r2SCAN+D3(BJ) run on CuPt-ordered In0.5Al0.5P(11-20), thickness t = 8.0 Å (remark: doubtful: it includes the strain energy of another functional's geometry) finished: E_surf = 0.9 J/m^2
rev-vdW-DF2 run on α-germanium selenide (Pnma) finished: calculated smallest direct gap = 0.872 eV [observed: smallest direct gap = 1.15 eV (single crystal, room-temperature absorption)]
r2SCAN+SOC run on Cs2Os4O11N (P1), near configuration finished: density of states within about 0.4 eV of the Fermi energy = 0.481 states/eV per atom
HSE06@PBE run on Ge2BiSbTe5(0 1 0) (Cm), thickness t = 12.3 Å (remark: doubtful: differences from other cells or methods may come from unequal k-meshes, smearings or other settings) finished: calculated electronic band gap = 1.2 eV
DFT-PBEsol run on half-Heusler HfNiSi(1 1 0), thickness t = 8.1 Å finished: E_vac − E_VBM = 4.0 eV
DFT (LDA) run on HfWO4(1 0 0) (P-1), thickness t = 15.0 Å finished: density of states within about 0.2 eV of the Fermi energy = 0.329 states/eV per atom
DFT-PBEsol run on ordered MoTe0.5S1.5, two-dimensional crystal finished: avg. NN distance rNN = 2.441 Å, separation of the outermost nuclei along the surface normal = 3.890 Å, cell parameter a = 6.416 Å, unit-cell parameter b = 11.12 Å, average nearest-neighbor distance around Te (CN = 3) = 2.700 Å
DFT-PBEsol run on Al5N2P2As (R3m), neutral Cu_i, 30 atoms per supercell, pure elements as reference finished: E_form = 0.9 eV
DFT-HSE06 run on SnGeSeTe(11-20) (R3m), thickness t = 6.3 Å finished: E_vac − E_CBM = 4.1 eV
DFT-r2SCAN run on TiCrC2 (R-3m), neutral Va_Cr, 28 atoms per supercell, pure elements as reference (remark: doubtful: it includes the strain energy of another functional's geometry) finished: E_form = 4.4 eV
DFT-r2SCAN run on Fe12SnPbBi2 (P-6m2) finished: net magnetic moment μ = 2.0 Bohr magnetons per atom
PET-OMAD-S (machine-learned potential) run on MgCdAl2In2S8 (Imm2) finished: polycrystalline shear modulus in the Voigt-Reuss-Hill approximation = 26.68 GPa, Young's modulus (Voigt–Reuss–Hill average) = 71.42 GPa, maximum zone-centre phonon frequency ω_max of the modelled cell = 383.8 1/cm, alloy formation enthalpy from the F-43m parent compounds MgCdIn4S8 and MgCdAl4S8 = 13.82 meV atom⁻¹, ν_VRH = 0.339, polycrystalline P-wave velocity = 5.309 km s⁻¹